| compound | symmetry | system | functional | remark | result | observed |
|---|---|---|---|---|---|---|
| rhombohedral ZrZnLa$_{2}$O$_{6}$ | R$\bar{3}$, no. 148 | - | MACE-MPA-0 (machine-learned potential) | without LO-TO splitting | maximum zone-center phonon frequency (no LO-TO splitting) 660 cm^-1 | - |
| tetragonal MoWO$_{6}$ | P4mm, no. 99 | (001) biaxial strain, ε = -2.4% | DFT (PBEsol) | - | average volume per atom 14 Å³ per atom | - |
| Ti3P-type Nb3Si | P42/n | - | r2SCAN meta-GGA | - | average volume per atom 17 Å³ per atom | volume 16.95 Å³/atom (diffraction) |
| tetragonal TiHfSr$_{2}$O$_{6}$ | P4/mbm, no. 127 | - | DFT (PBEsol) | - | formation enthalpy -3.4 eV/atom | - |
| IrRu | P4/mmm | - | DFT (PBE) | - | average volume per atom 14 Å³ per atom | - |
| orthorhombic Zr$_{3}$HfO$_{8}$ | Pmmm, no. 47 | in the unit cell of HfTi$_{3}$O$_{8}$ | DFT (PBE) | - | average nearest-neighbour interatomic distance 2.002 angstrom; mean bond length between the Zr site and its 6 nearest neighbours 2.013 angstrom | - |
| trigonal In$_{2}$AsSb | P3m1, no. 156 | +1.5% strain applied along the [0001] axis | DFT (PBE) | - | average volume per atom 33 Å³ per atom | - |
| rhombohedral Al$_{2}$MgS$_{2}$Se$_{2}$ | R$\bar{3}$m, no. 166 | - | PBE+D3(BJ) | - | electron band mass 0.21 m_0 | - |
| trigonal Ga$_{3}$InSe$_{4}$ | P3m1, no. 156 | +1.5% strain applied along the [11$\bar{2}$0] axis | PET-OMat-S+D3(BJ) (machine-learned potential) | - | ΔE vs. the undeformed cell 1.199 meV/atom; tension-positive uniaxial stress 1.026 GPa | - |
| TlGa3AlSb5 | R3m | - | PET-MAD-S 1.6+D3(BJ) (machine-learned potential) | - | average volume per atom 30 Å³ per atom | - |
| monoclinic Ga$_{2}$PAs | Cm, no. 8 | +3% strain applied along the [100] axis | WC | - | average volume per atom 22 Å³ per atom | - |
| trigonal Al$_{2}$YScO$_{6}$ | P$\bar{3}$m1, no. 164 | - | DFT (PBEsol) | - | lowest zone-centre optic mode frequency (negative when imaginary) 121.2 cm^-1 | - |
| AuGaTe2 | C2/m | - | r2SCAN meta-GGA | - | density of electronic states g(E) within roughly 0.2 eV on either side of the Fermi level 0.466 states/eV per atom; average Fermi velocity 8.439 10⁵ m/s | - |
| monoclinic PCl$_{5}$ | P2$_{1}$/c, no. 14 | - | optB88-vdW | - | average volume per atom 27 Å³ per atom | - |
| CoAl2 | P-3m1 | - | DFT-LDA | - | density of electronic states g(E) within roughly 0.2 eV on either side of the Fermi level 0.644 states/eV per atom; average Fermi velocity 4.377 10⁵ m/s; spin polarization near E$_{F}$ -4.77 %; maximum local spin moment 0.464 μ_B | - |
| hexagonal InBNP | P$\bar{6}$m2, no. 187 | in the unit cell of GaBNP | rev-vdW-DF2 | - | average nearest-neighbour interatomic distance 2.075 angstrom; mean bond length between the In site and its 3 nearest neighbours 2.075 angstrom | - |
| tetragonal InSc$_{4}$N$_{5}$ | I4/mmm, no. 139 | - | DFT (PBE) | - | bulk modulus 189 GPa | - |
| orthorhombic SbTaCl$_{8}$ | Cmmm, no. 65 | P = 0.5 GPa | PBE+D3(BJ) | - | electron band mass 0.57 m_0 | - |
| β-Co | - | ferromagnetically ordered | PW91 | - | average volume per atom 11 Å³ per atom | Co (Fm-3m): volume 11.13 Å³/atom (diffraction) |
| monoclinic TiZrI$_{8}$ | P2, no. 3 | - | PET-OMAD-S+D3(BJ) (machine-learned potential) | - | formation enthalpy -1.2 eV/atom | - |
| beta-Si$_{3}$N$_{4}$ | - | -3% strain applied along the [1$\bar{1}$00] axis | GFN1-xTB (tight binding) | - | electron band mass 1.42 m_0 | Si3N4 (amorphous): electron mass 0.5 m_e (film, approximate value) |
| wurtzite CuCl | - | +1% (0001) biaxial strain, out-of-plane dimension fixed | SevenNet-l3i5 (machine-learned potential) | without LO-TO splitting | maximum zone-center phonon frequency (no LO-TO splitting) 227 cm^-1 | unstrained CuCl (F-43m): highest zone-centre phonon 173 cm⁻¹ (single crystal, 80 K, Raman) |
| tetragonal SnIn$_{2}$La | P4/mmm, no. 123 | - | DFT (PBE) | - | average volume per atom 28 Å³ per atom | - |
| orthorhombic AgSbS$_{2}$ | Pmmm, no. 47 | (001) biaxial strain, ε = +2.4% | r2SCAN+D4 | - | density of electronic states g(E) within roughly 0.2 eV on either side of the Fermi level 0.553 states/eV per atom; average Fermi velocity 5.161 10⁵ m/s | - |
| ZrCoSb | F-43m | on the lattice of ZrCoBi | WC | - | directionally averaged hole effective mass (harmonic mean) 1.299 m_0; maximum local spin moment 0.000 μ_B | - |
| tetragonal Ta$_{2}$CaSrO$_{6}$ | I$\bar{4}$2m, no. 121 | - | MACE-MPA-0 (machine-learned potential) | - | average volume per atom 13 Å³ per atom | - |
| Ba2TiSnO6 | P4/mmm | +2% biaxial strain in the (100) plane, other dimensions held | DFT (PBEsol) | - | ΔE vs. the undeformed cell 12.47 meV/atom; average in-plane stress (tensile positive) 7.142 GPa | - |
| HfWO5 | I4mm | at 6 GPa | DFT (PBE) | doubtful | directionally averaged hole effective mass (harmonic mean) 1.635 m_0 | - |
| monoclinic NbFeO$_{2}$Se$_{2}$ | P2/m, no. 10 | AFM, alternating (100) planes | rev-vdW-DF2 | - | density 5.911 g/cm³; average nearest-neighbour interatomic distance 2.134 angstrom | - |
| orthorhombic CrLaCaO$_{4}$ | Cmcm, no. 63 | - | PBE+U | - | a 5.482 angstrom; lattice constant b 12.17 angstrom; unit cell dimension c 5.506 angstrom | - |
| monoclinic Al$_{3}$Ga$_{3}$In$_{2}$N$_{8}$ | Pm, no. 6 | Pm-ordered, unlike-pair fraction 43% | LAK | doubtful: it includes the strain energy of another functional's geometry | total energy with respect to the Pm configuration with 60% unlike-atom pairs 4.834 meV/atom | - |
| Cs2Te | Fm-3m | - | r2SCAN+D4 | - | average volume per atom 59 Å³ per atom | - |